Crystal  Space group  Case  Functional  Remark  Result  experiment
VSSe  P63mc  P substituting for S, 1 in 8  PBE+D3(BJ)  -  substitution energy E_sub 1.4 eV  -
monoclinic Al2Ga2N3P  Cm  -  PBE  doubtful  D(E) averaged from about 0.4 eV below to about 0.4 eV above EF 0.030 states/eV per atom  -
MnNiZn2Te4  Pmm2  P substituting for Te (next to 2 Mn and 2 Zn), under +2% of biaxial strain in the (001) plane ({001} on the underlying tetragonal axes), 25% P  PBE  -  unit-cell parameter a 4.404 Å; lattice parameter b 8.758 Å; c-axis lattice parameter 5.285 Å; average distance from the dopant site to its 4 nearest neighbors 2.362 Å; relative change in volume per atom -11.19 %  -
triclinic GeCSi4(110) slab  P-1  9.2 Å thin film  PBEsol  -  specific surface energy 1.9 J/m²  -
trigonal Cu2Pt(11-20) slab  P-3m1  4.0 Å thin film  PBE  -  vacuum work function 4.8 eV  -
cubic K2SiF6  Fm-3m  (110) surface, 5.7 Å film  r2SCAN  -  theoretical minimum vertical band gap 7.907 eV  bulk K2SiF6 (Fm-3m): optical gap = 9.6 eV (powder, 7.3 K, exciton peak in synchrotron VUV luminescence excitation spectrum)
Pd5PtGe3  Amm2  (010) surface, 5.8 Å film  PBEsol  -  specific surface energy 1.6 J/m²  -
SnGeO2  -  two-dimensional (2D) nanosheet  BLYP  -  E_vac − E_VBM 5.3 eV  -
trigonal MoTaS3Te  P3m1  neutral vacant tellurium site, 24 atoms/cell  r2SCAN+D3(BJ)  doubtful  D(E) averaged from about 0.4 eV below to about 0.4 eV above EF 0.430 states/eV per atom  -
beta-PbF2(111) slab  -  3.5 Å thin film  LDA  -  E_vac − E_CBM 3.7 eV  -
cubic CdMg3O4  Pm-3m  -  r2SCAN  -  bulk modulus B0 163 GPa  -
beta-AlLi5O4(010) slab  -  9.6 Å thin film  PET-MAD-S 1.6+D3(BJ) (machine-learned potential)  -  specific surface energy 1.4 J/m²  -
MgI2  -  Cu substituting for Mg in a sheet, 1 in 12  AM05  -  vacuum work function 5.9 eV  -
cubic Ag  Fm-3m  -  r2SCAN  -  D(E) averaged from about 0.2 eV below to about 0.2 eV above EF 0.263 states/eV per atom; avg. Fermi velocity vF 14.52 10⁵ m/s  -
hexagonal BN  P-6m2  neutral hydrogen at an interstitial site, 36-atom simulation cell, B-rich chemical potentials  LDA  doubtful: it includes the strain energy of another functional's geometry  E_form 2.9 eV  -
tetragonal Ni4Pd2VHfGe4  I4mm  -  MS2  doubtful: it includes the strain energy of another functional's geometry  formation energy -0.4 eV atom⁻¹  -
hexagonal GaInSSe  P-6m2  lead substitutional on gallium, 25% Pb substitution  LDA  -  theoretical energy gap between occupied and unoccupied states 0.000 eV  -
hexagonal ZrHfAs2  P-6m2  -  MACE-MPA-0 (machine-learned potential)  -  single-crystal elastic constant C44 111.0 GPa  -
monoclinic ZnCd2MgS4  Pm  neutral copper at an interstitial site, relative to the pure elements, supercell of 32 atoms  SevenNet-l3i5 (machine-learned potential)  -  E_form 1.1 eV  -
β-Si3N4(0001) slab  -  4.4 Å thin film  HSE06@PBE  -  E_vac − E_VBM 6.7 eV  -
tetragonal SnZn4SiO8  I-4  neutral hydrogen at an interstitial site, relative to the pure elements, supercell of 28 atoms  TPSS  doubtful: it includes the strain energy of another functional's geometry  E_form 0.9 eV  -
C15 Cu2Mg  -  neutral copper-on-magnesium antisite, 24-atom simulation cell, Cu-rich chemical potentials  PBE+D3(BJ)  doubtful: it includes the strain energy of another functional's geometry  E_form 0.7 eV  -
wurtzite BP  -  -  PET-OMat-S (machine-learned potential)  -  formation energy -0.4 eV atom⁻¹  BP (cubic, F-43m): formation enthalpy = -115.5 kJ/mol (298 K)
monoclinic Te5Se(100) slab  C2  17.6 Å thin film  LDA  -  E_vac − E_CBM 4.7 eV  -
tetragonal Ge2Si  I4/mmm  two-dimensional (2D) nanosheet, 4 layers thick  rev-vdW-DF2  doubtful: the k-mesh, or the interpolation on it, may be too coarse  D(E) averaged from about 0.2 eV below to about 0.2 eV above EF 0.418 states/eV per atom  -
In2NP  P3m1  (11-20) surface, 5.8 Å film  HSE06  -  E_vac − E_CBM 4.4 eV  -
tetragonal SnCuAg(001) slab  I4/mmm  6.3 Å thin film  r2SCAN  doubtful  vacuum work function 4.1 eV  -
AgAu4CuSn6  R3  -  LAK  -  D(E) averaged from about 0.4 eV below to about 0.4 eV above EF 0.340 states/eV per atom  -
FeCo3  Pm-3m  (111) surface, 8.0 Å film  r2SCAN  -  nearest-neighbor distance averaged over all atoms 2.468 Å; geometric slab thickness excluding atomic radii 6.173 Å; shortest nearest-neighbor distance 2.462 Å  -
beta-tin Si  I41/amd  antimony on a lattice site, 1 out of 48  r2SCAN  -  unit-cell parameter a 4.779 Å; c-axis lattice parameter 2.733 Å; average distance from the dopant site to its 6 nearest neighbors 2.796 Å; relative change in volume per atom 2.202 %  -
hexagonal CdS(11-20) slab  -  12.4 Å thin film  PET-OMat-S (machine-learned potential)  -  specific surface energy 0.3 J/m²  -
trigonal HfSSe  P3m1  -  PBE+D3(BJ)  -  V/N 23 Å³/atom  -